Computed values

According to AK13, Pd substituting for In in InNbO4 [P2/c] (1 in 4) (remark: doubtful) has a theoretical maximum gap around the Fermi energy of 1.117 eV. At the r2SCAN50 level, chalcopyrite magnesium silicon phosphide shows a theoretical maximum gap around the Fermi energy of 4.096 eV and a theoretical HOMO-LUMO gap of 4.096 eV. In experiments on it, the band gap is 2.34 eV (chalcopyrite, UV-vis-NIR transmittance). According to DD-RSH-CAM, I substituting for Cl in Hg3AsS4Cl [P63mc] (1 in 4) has a theoretical maximum gap around the Fermi energy of 2.941 eV and a theoretical HOMO-LUMO gap of 2.941 eV. Experiment gives Hg3AsS4Cl (P63mc) an optical gap of 2.41 eV (taken as an indirect gap, at room temperature, from a Tauc plot of absorption, on a single crystal). At the r2SCAN+D4 level, Sb2SeTe2 [P-1, no. 2] shows a theoretical maximum gap around the Fermi energy of 0.266 eV and a theoretical HOMO-LUMO gap of 0.266 eV. In the lab, Sb2SeTe2 (R-3m) shows a band gap of 0.34 eV (296 K, optical transmission).